Hf₃O₃N₂ (#63); r2SCAN; shear modulus: 83 GPa; Young's modulus: 218 GPa
GeSe (Cmcm); r2SCAN+D4; energy of formation: -0.2 eV per atom [lab value: GeSe (Pnma): formation enthalpy -50.3 kJ/mol (298.15 K, fluorine combustion calorimetry)]
Al₃RhZr₂ (101̄1) surface (#166); r2SCAN; surface energy: 1.8 J/m²
Ni₂BaF₆ (#162); Boltzmann equation in the hybrid HSE06; share of the lattice thermal conductivity that is tunnelling between modes at 300 K by the Boltzmann equation in HSE06: 7.27 %; mean width of the phonons, as a share of their frequency, at 300 K by the Boltzmann equation in HSE06: 2.78 %
Y₃Te₂S₂ (#12); r2SCAN+rVV10; energy of formation: -2.0 eV per atom
Sc2TiO5 (Cmc21); Boltzmann equation in the hybrid HSE06; share of the lattice thermal conductivity that is tunnelling between modes in HSE06 at 300 K: 6.97 %; ratio of the best direction's lattice thermal conductivity to the worst's at 300 K by the Boltzmann equation in HSE06: 1.24; lattice thermal conductivity in its worst direction at 300 K by the Boltzmann equation in HSE06: 7.99 W/(m K); mean width of the phonons, as a share of their frequency, in HSE06 at 300 K: 2.2 %; mean lattice thermal conductivity at 300 K by the Boltzmann equation in HSE06: 9.17 W/(m K)
ZnBiRbTe₃ (#63); a fit to the RPA's screening (on r2SCAN's bands); inverse range of the screening: 1.12 Å⁻¹
wurtzite MgTe (P63mc), temperature: 300; Boltzmann equation in r2SCAN; mean lattice thermal conductivity at 300 K by the Boltzmann equation in r2SCAN: 16.21 W/(m K); lattice thermal conductivity in its worst direction at 300 K by the Boltzmann equation in r2SCAN: 15.09 W/(m K); ratio of the best direction's lattice thermal conductivity to the worst's at 300 K by the Boltzmann equation in r2SCAN: 1.22; mean width of the phonons, as a share of their frequency, at 300 K by the Boltzmann equation in r2SCAN: 0.86 %; share of the lattice thermal conductivity that is tunnelling between modes at 300 K by the Boltzmann equation in r2SCAN: 0.18 %
CrCuSbO₆ (#102); r2SCANh; energy of formation: -1.4 eV per atom
Mn2In2O7 (Fd-3m), gap: G0W0, wavelength: 589, thickness: 30; r2SCAN+rVV10 with independent particles and G0W0's gap, at 589 nm; refractive index at 589 nm, if that lies below the direct gap: 2.66; birefringence at 589 nm, if that lies below the direct gap: 0.000
WFe₂O₆ (#136), temperature: 300; r2SCAN+U; share of the heat-carrying phonons' scattering that is by four-phonon collisions at 300 K by the Boltzmann equation in r2SCAN+U: 12.1 %; free path beyond which half of the heat is carried at 300 K by the Boltzmann equation in r2SCAN+U: 27.4 nm
Pt₃Ni₅ (#123); PBEsol; mean spin polarisation of a current that phonons alone scatter: 73 %; largest spin polarisation along any direction of a current that phonons alone scatter: 74 %; size of the mean spin polarisation of a current that phonons alone scatter: 73 %; phonon-limited resistivity at 300 K along the best direction: 3.90 μΩ cm
InVO4 (Cmcm); HSE06 (remark: without LO-TO splitting); top optical phonon: 978 cm⁻¹ [lab value: highest zone-centre phonon 918 cm⁻¹ (Raman)]
Ba2GeSi3O10 (P21); DD-RSH-CAM with spin-orbit coupling; calculated excess of the least direct gap over the band gap by DD-RSH-CAM: 0.09 eV
Al₂La₄O₉ (111̄) surface (#14); r2SCAN; ionization potential: 4.8 eV
Ti₃Cr₅Li₄O₁₆ (#8); r2SCAN+U; volume: 10 Å³ per atom
AlSiSe (R-3m); Boltzmann equation in r2SCAN+D4; share of the lattice thermal conductivity that is tunnelling between modes at 300 K by the Boltzmann equation in r2SCAN: 0.19 %; mean lattice thermal conductivity at 300 K by the Boltzmann equation in r2SCAN: 28.39 W/(m K); mean width of the phonons, as a share of their frequency, in r2SCAN with dispersion forces at 300 K: 0.4 %; lattice thermal conductivity in its worst direction at 300 K by the Boltzmann equation in r2SCAN: 2.26 W/(m K); ratio of the lattice thermal conductivity in r2SCAN with dispersion forces at 300 K in the best direction to that in the worst: 18.4
TiO₂ (#11); r2SCAN; volume: 10 Å³ per atom [lab value: TiO2 (P42/mnm): volume 10.40 Å³/atom (diffraction)]
ordered Hf₀.₇₅Zr₀.₂₅O₂ (#121); HSE06; net moment: 0.0 μB per atom
LiMgVO4 (Cmcm), (010) surface; LDA; surface energy: 0.8 J/m²
AlV₄SiC₂ (#187); phonons alone in r2SCAN, at 300 K; mean free path of electrons at 300 K in r2SCAN, with any correction for spin-orbit coupling: 7.7 nm; phonon-limited resistivity at 300 K in r2SCAN, with any correction for spin-orbit coupling: 19.33 μΩ cm
K2CuP (Cmcm); r2SCAN+rVV10; volume: 25 Å³ per atom
Y₂GeP (#12), temperature: 300; Boltzmann equation in the hybrid HSE06 (remark: without scattering by electrons; metallic, and in good metals electrons carry most of the heat; the lattice part leaves out scattering by electrons, so may be too high); mean lattice thermal conductivity in HSE06 at 300 K: 6.22 W/(m K); lattice thermal conductivity in its worst direction at 300 K by the Boltzmann equation in HSE06: 5.68 W/(m K); ratio of the best direction's lattice thermal conductivity to the worst's at 300 K by the Boltzmann equation in HSE06: 1.23
CrLaTeO₆ (#163); r2SCAN+U; largest atomic moment: 2.43 μB; magnetisation: 0.00 T; lead of parallel spins over the best other order: -5 meV per magnetic atom
Mn₅Ge₃ (112̄2) surface (#193); r2SCAN; surface energy: 1.2 J/m²
Y5Sb4S (I4/m); r2SCAN+rVV10; volume: 28 Å³ per atom
ScTe (P63/mmc), (10-10) surface; r2SCAN+rVV10; surface energy: 0.7 J/m²
ordered Mg₀.₇₅Cd₀.₂₅O (#31); strained cells' levels (r2SCAN, without spin-orbit coupling); electrons' deformation potential: 1.7 eV
VLuO₃ perovskite; r2SCAN; density: 8.36 g/cm³; energy above competing phases: -13 meV/atom; cohesive energy: 6.77 eV/atom
Ga₄SiSb₂Te (#121); r2SCAN+rVV10; energy of formation: -0.2 eV per atom
InAsS₄ (#10); vdW-DF3-opt2; energy of formation: -0.1 eV per atom
Ir₃MnCa₂ (#166); r2SCAN, by a search for non-collinear orders; net moment with spins free to turn: 0.00 μB per formula unit